First-principles data

Task: estimate the DFT (r2SCAN) result for hexagonal Sc4SbS3 [P63/mmc, hexagonal].
Answer: compression modulus 95 GPa

Q: What does DFT (r2SCAN) give for tetragonal Ta2W4Mo3 [I4mm, tetragonal]?
A: The V/N is 16.2 Å³ per atom.

Q: What does DFT (r2SCAN) give for triclinic Mg2MnFe2H10 [P1, triclinic]?
A: The ΔHf is -0.20 eV per atom.

Q: What does optB86b-vdW give for 4Hb-TaS2?
A: The V/N is 19.0 Å³ per atom.
As measured, TaS2 (Fmm2) has a volume of 35.06 Å³/atom (diffraction).

Task: estimate the hybrid DFT (HSE06) result for monoclinic LaBiO4 [P21, monoclinic].
Answer: calculated minimum direct energy gap 2.29 eV

Task: estimate the DFT (r2SCAN) result for tetragonal Zn9Al4Sb4Se9 [I-4, tetragonal].
Answer: hydrogenic donor ionization energy ED 16.0 meV, aB* of a hydrogen-like donor 41.8 Å and static relative permittivity εr screening a point charge 10.8

Task: estimate the r2SCAN+rVV10 result for orthorhombic LiY(CN2)2 [Pbcn, orthorhombic].
Answer: magnetization M 0.00 μB per atom

Q: What does r2SCAN+rVV10 give for trigonal Al23O7 [P3m1, trigonal]?
A: The V/N is 13.2 Å³ per atom.

Q: What does DFT (r2SCAN) give for monoclinic SrSc2Hf2N5 [C2/m, monoclinic]?
A: The V/N is 12.6 Å³ per atom.

Q: What does DFT (r2SCAN) give for the (10-1) triclinic Fe3Al3Si2 surface [P-1, triclinic]?
A: The Ead (intact NH3, r2SCAN) is -1.23 eV.

Task: estimate the DFT (r2SCAN) result for the (21-31) hexagonal LiPb3SiS4Br3 surface [P63, hexagonal].
Answer: γ_surf 0.27 J m-2

Q: What does r2SCAN+rVV10 give for the (211) surface of Hg2Ta2O7 [Fd-3m] (remark: a learned potential puts a cut that couldn't be used 0.35 J/m² lower)?
A: The IE (semilocal DFT) is 6.78 eV and the semi-local DFT electron affinity (EA) is 5.71 eV.

Task: estimate the r2SCAN+rVV10 result for the (001) monoclinic RbLi2Bi3Se6 surface [C2/m, monoclinic] (remark: about 2.1 eV more on a face of like energy).
Answer: IE (semilocal DFT) 2.43 eV and semi-local DFT electron affinity (EA) 1.01 eV

Q: What does DFT (r2SCAN) give for Mo3CH3 [P3m1]?
A: The magnetization M is 0.00 μB per atom.

Task: estimate the DFT (r2SCAN) result for tetragonal PaFe2Ga2C [P4/mmm, tetragonal].
Answer: maximum magnetic moment on an individual atom 2.12 μB, magnetization 0.61 T, magnitude of the spin polarisation of the Fermi-level density of states 0.00 % and min(E_non-FM) − EFM 8 meV per magnetic atom

Task: estimate the DFT (r2SCAN) result for monoclinic CsK2B6O10Br [Cm, monoclinic].
Answer: hole self-trapping energy 0.56 eV and energy of the self-trapped hole level above the valence band maximum 1.97 eV